Calculated properties

CsAgF3 perovskite (space group I4/mcm); SevenNet-0 (machine-learned potential); volume 19 Å³ per atom [lab value: volume 17.94 Å³/atom (diffraction)]
MgZnO2 (space group Pmc21), +0.8% uniaxial strain along [100]; PET-MAD-S 1.6 (machine-learned potential); volume 12 Å³ per atom
Y2Sc5InN8 (space group C222); PBEsol; formation energy -1.7 eV per atom
Sr₃SnI₈ (space group P3m1, No. 156); LDA; theoretical band gap 1.8 eV
TaW₂Mo (space group P2/m, No. 10), uniaxially strained by +2% along [010], zero transverse strain; WC; density of states within about 0.2 eV of the Fermi level 0.386 states/eV per atom; mean Fermi velocity 7.601 10⁵ m/s
LiBiO₂ (space group P4mm, No. 99); HSEsol; theoretical smallest direct gap 2.370 eV
TiWO₅ (space group Pm, No. 6), biaxially strained by -1% in the (001) plane; PBEsol; hole mass (harmonic mean over directions) 1.864 m_e; energy relative to the unstrained cell 3.499 meV/atom; mean in-plane stress, positive in tension -4.377 GPa
LiLaVAs₂ (space group Pmmm, No. 47), without spin polarization; PBEsol; volume 19 Å³ per atom
PtBi₂ (space group P3̄m1, No. 164); PBE; formation energy -0.2 eV per atom
Ni₃CuAl₄ (space group P4/mmm, No. 123); r²SCAN+rVV10; density of states within about 0.2 eV of the Fermi level 0.293 states/eV per atom
HfCd₂ (space group P6₃/mmc, No. 194), biaxially strained by +2% in the (0001) plane; PBE; volume 22 Å³ per atom
AuYSe₂ (space group P3m1, No. 156); PBEsol; formation energy -1.0 eV per atom
W₆Mo (space group R3̄, No. 148), biaxially strained by +3% in the (0001) plane; r2SCAN; strain normal to the (0001) plane -2.066 %
ordered Si₁.₅Ge₀.₅Ga (space group F222, No. 22), lattice fixed to that of Si₃GeTa₂; r2SCAN; mean distance to the nearest neighbour 2.525 Å; mean distance from the Ga site to its 10 nearest neighbours 2.851 Å
double perovskite Sr2AlTaO6 (space group Fm-3m); SCAN (remark: doubtful: it includes the strain energy of another functional's geometry); formation energy -3.4 eV per atom
W₂NbMoGe₂Si₆ (space group Pm, No. 6), biaxially strained by +1% in the (001) plane; PBEsol; volume 14 Å³ per atom
MnSbO₃ (space group R3m, No. 160); MACE-MPA-0 (machine-learned potential); shear modulus (Hill average) 33.32 GPa; Young's modulus (Hill average) 87.92 GPa; elastic constant C11 141.3 GPa; elastic constant C12 70.83 GPa; elastic constant C13 35.21 GPa; elastic constant C33 165.1 GPa
alpha-FeF₃, biaxially strained by +1.5% in the (0001) plane; r2SCAN; largest spin moment on one atom 4.198 μB [lab value: unstrained FeF3 (rhombohedral, R-3c): ordered moment 4.45 μB (for Fe, neutron diffraction)]
BaZrTe₆ (space group Amm2, No. 38), biaxially strained by +1.5% in the (001) plane; PBE+D3(BJ); longest distance from Zr to its first shell of neighbours 3.233 Å; strain normal to the (001) plane -0.731 %
Ti₂MoCN₂ (space group Imm2, No. 44); PBE; density of states within about 0.2 eV of the Fermi level 0.413 states/eV per atom
ordered GeS₀.₆Se₁.₄ (space group P3m1, No. 156); LDA; volume 21 Å³ per atom
RhCo (space group R3̄m, No. 166), biaxially strained by +2.4% in the (112̄0) plane; PW91; density of states within about 0.2 eV of the Fermi level 1.552 states/eV per atom; mean Fermi velocity 3.381 10⁵ m/s; spin polarisation near the Fermi level -32.10 %; largest spin moment on one atom 1.870 μB; energy relative to the unstrained cell 17.90 meV/atom; mean in-plane stress, positive in tension 9.058 GPa
Ba₂HfS₄ (space group I4/mmm, No. 139), biaxially strained by +1.5% in the (100) plane; PET-MAD-S 1.6 (machine-learned potential); energy relative to the unstrained cell 4.985 meV/atom; mean in-plane stress, positive in tension 1.882 GPa
Sn₂GeSiO₈ (space group Cmm2, No. 35); PBE0@PBE; theoretical band gap 4.0 eV